First-principles data

| Crystal | Space group | Case | Theory | Remark | Result | measured |
|---|---|---|---|---|---|---|
| Cd2Sn2SiO8 | C2/m | at 2.5 GPa | r²SCAN | - | conduction-band effective mass 0.25 m_0 | - |
| orthorhombic Mn5Ir | Cmmm | - | r²SCAN | - | net magnetization 0.00 Bohr magnetons per atom | - |
| orthorhombic In2O3 | Cmc21 | biaxially strained by -1.5% in the (001) plane | r²SCAN | - | V/N 19.0 A^3/atom | unstrained In2O3 (R-3c): volume 12.61 Å³/atom (diffraction) |
| rhombohedral Cu2Te3 | R-3m | - | PET-OMat-S (machine-learned potential) | doubtful: it includes the strain energy of another functional's geometry | heat of formation 0.02 eV per atom | - |
| rhombohedral La2ZnPtO6 | R-3 | - | r²SCAN | - | V/N 12.6 A^3/atom | - |
| monoclinic Mn2Au5 | C2/m | ferromagnetic (010) planes stacked antiferromagnetically | GGA-PBEsol | - | N(E) within ~0.4 eV of EF 0.493 states/eV per atom; largest atomic spin magnetic moment 3.863 Bohr magnetons; energy relative to the FM-initialized state 111.6 meV per Mn atom | - |
| tetragonal Hf2IrRhMn2Ga2 | P-4m2 | - | GGA-PBEsol | - | power reflection coefficient at 589 nm 50.32 %; RI at 589 nm 3.735; k (589 nm) 2.766; RI at 193 nm 1.668; k (193 nm) 2.205 | - |
| hexagonal Hf3IrAu2Al3 | P-62m | at p = 4 GPa | MS0 | - | calculated band-gap energy 0.00 eV | - |